Within DFT (PBEsol), Ti5C2N3 in I4/mmm is found to have a mean atomic volume of 9.5 A^3/atom.

K4ZnP2 in R-3m (+0.5% biaxial strain in the (0001) plane) was studied in DFT (PBEsol), where its mean atomic volume equals 33.5 A^3/atom. Experimentally, unstrained K4ZnP2 (R-3m) has a volume of 34.53 Å³/atom (diffraction).

Within SevenNet-l3i5 (machine-learned potential), In₃Ga₂AlN₆ in Cm (12 GPa) is found to have a mean atomic volume of 12.7 A^3/atom.

Within DFT (PBE), PdCo₃Ge₂Si₂ in Pm is found to have a mean atomic volume of 13.4 A^3/atom.

Rb₂TeCl₃Br₃ in R3m (uniaxial strain ∥ [112̄0]: +4.5%) was studied in DFT (PBEsol), where its mean atomic volume equals 32.7 A^3/atom.

ordered Sn₀.₅Ge₀.₅ in P6₃/mmc was studied in DFT (PBEsol), where its mean atomic volume equals 23.3 A^3/atom.

SnGe5N8 in R-3m (at 8 GPa) was studied in PET-MAD-S 1.6 (machine-learned potential), where its mean atomic volume equals 10.1 A^3/atom.

Within DFT (PBE), YCuOS in Pmm2 (at 10 GPa) is found to have a mean atomic volume of 15.8 A^3/atom.

Within DFT (PBE), SrSnHfZrO₆ in R3m ((0001) biaxial strain, ε = -0.5%) is found to have a mean atomic volume of 14.6 A^3/atom.

Within PBE+D3(BJ), ordered AlSe₀.₅S₀.₅ in P6̄m2 ((0001) biaxial strain, ε = +4.5%) is found to have a mean atomic volume of 24.3 A^3/atom.

Within PW91, tetragonal perovskite PTO (uniaxial strain ∥ [001]: +1.6%) is found to have a mean atomic volume of 14.1 A^3/atom. Experimentally, unstrained PbTiO3 (P4mm) has a volume of 12.66 Å³/atom (90 K, diffraction).

Fe₃CoNi₈ in Pmmm ((100) biaxial strain, ε = -0.75%) was studied in DFT (PBEsol), where its mean atomic volume equals 10.5 A^3/atom.

YPt₂InP in P4/nmm (15 GPa) was studied in PET-OMAD-S (machine-learned potential), where its mean atomic volume equals 17.5 A^3/atom.

C15 yttrium dialuminide was studied in DFT (PBE), where its mean atomic volume equals 20.3 A^3/atom.

Cu₃Co in Cmmm was studied in DFT-LDA, where its mean atomic volume equals 10.7 A^3/atom.

In8GeSiO16 in P-1 was studied in DFT (PBEsol), where its mean atomic volume equals 13.1 A^3/atom.